When NaInO2 (R-3m) is measured, the band gap is 3.85 eV (powder, diffuse reflectance). Within HSEsol, NaInO2 (R-3m, No. 166) is found to have a calculated band gap of 3.44 eV.

MgCd3Zn2Te2S4 (Cm, No. 8) was studied in HSE06, where its calculated band gap equals 1.63 eV.

The (0001) face of D024 ZrPt3 (20.8 Å thick layer) was studied in r²SCAN+D3(BJ)+SOC, where its calculated band gap equals 0.00 eV.

Within LDA, Cu4Hg2SnGeS8 (Amm2, No. 38) is found to have a calculated band gap of 0.00 eV.

The (110) face of CoNi5 (P4/mmm, No. 123) (5.2 Å thick layer) was studied in r²SCAN, where its calculated band gap equals 0.00 eV.

Within GFN1-xTB (tight binding), ZrSe (I41md, No. 109) (remark: doubtful: the gap is so narrow that the bands may be crossed or inverted) is found to have a calculated band gap of 0.06 eV.

Measurements on bulk Y2O3 (Ia-3) find a band gap of 5.6 eV (approximate value). Within GW (G0W0@PBE), the (001) face of Gd2S3-type Y2O3 (19.2 Å thick layer) is found to have a calculated band gap of 3.71 eV.

When Bi2Te1.5S1.5 (alloy, R-3m) is measured, the band gap is 0.2 eV (ARPES at 10-80 K). Within r²SCAN50, Bi4S3Te3 (Cm, No. 8) is found to have a calculated band gap of 2.22 eV.

Within HSE12s, the (10-10) face of Rb2LiTiCl6 (P-3m1, No. 164) (18.1 Å thick layer) (remark: doubtful: the cells may differ in a second way, such as a distortion that only some of them made, so their differences needn't come from the stated change) is found to have a calculated band gap of 3.41 eV.

The (100) face of Sc3SiSe2 (Immm, No. 71) (7.6 Å thick layer) was studied in MS-PBEl, where its calculated band gap equals 0.00 eV.

Within MS1, the (110) face of Hf4IrAu (P4/mmm, No. 123) (9.1 Å thick layer) is found to have a calculated band gap of 0.00 eV.

YZrSe3 (P21/m, No. 11) was studied in HSE06, where its calculated band gap equals 0.00 eV.

Within PBEsol, the (001) face of Rb2TlBr3 (Immm, No. 71) (7.2 Å thick layer) is found to have a calculated band gap of 3.30 eV.

Within HSE06, Sc3AlN4 (P-43m, No. 215) is found to have a calculated band gap of 3.75 eV.

Within HSE06, the (10-10) face of Mg3TiRh4 (R-3m, No. 166) (3.8 Å thick layer) is found to have a calculated band gap of 0.00 eV.

Within r²SCAN+SOC, the (100) face of W2NiP3 (C2/m, No. 12) (12.1 Å thick layer) is found to have a calculated band gap of 0.00 eV.

Within HSE06, the (100) face of CuCd2InS4 (I-42m, No. 121) (5.6 Å thick layer) is found to have a calculated band gap of 2.11 eV.

Within HSE06, CaPb3Ag4Bi4 (Cm) is found to have a calculated band gap of 0.00 eV.

Within r²SCAN, the (010) face of Zr3N2 (Immm, No. 71) (9.0 Å thick layer) is found to have a calculated band gap of 0.00 eV.

The (0001) surface of Ni3Fe (P63/mmc) (6.0 Å film) was studied in PBEsol, where its calculated band gap equals 0.00 eV.

NbV4Fe5 (P4/mmm, No. 123) was studied in PBEsol+DMFT, where its calculated band gap equals 0.00 eV.

The (100) surface of ScRuCoP2 (I-4m2) (3.8 Å film) was studied in HSE06, where its calculated band gap equals 0.00 eV.

WMoC (P-3m1, No. 164) was studied in LDA, where its calculated band gap equals 0.00 eV.

NaO (P63/mmc, No. 194) was studied in GW (G0W0@r²SCAN), where its calculated band gap equals 5.16 eV.

Within PBEsol, the (11-20) surface of In2Al3P4Sb (R3m) (8.2 Å film) is found to have a calculated band gap of 0.96 eV.

In2AlNAs2 (P3m1) was studied in SG4, where its calculated band gap equals 0.00 eV.

The (101) face of Nb2Cu (I4/mcm, No. 140) (5.7 Å thick layer) was studied in r²SCAN+SOC, where its calculated band gap equals 0.00 eV.

The (010) face of Sn5BiSe6 (C2/m, No. 12) (6.2 Å thick layer) was studied in r²SCAN+SOC, where its calculated band gap equals 0.00 eV.

The (001) face of Mn2VS4 (C2/m, No. 12) (5.2 Å thick layer) was studied in PBEsol+DMFT, where its calculated band gap equals 0.00 eV.

Sb8TeSe2 (C2/m, No. 12) was studied in HSE06, where its calculated band gap equals 0.00 eV.

Mg2BrI3 (Pm, No. 6) was studied in HSEsol, where its calculated band gap equals 4.43 eV.

The (101) face of Ta4FePt (P4/mcc, No. 124) (7.9 Å thick layer) was studied in SCAN+rVV10, where its calculated band gap equals 0.00 eV.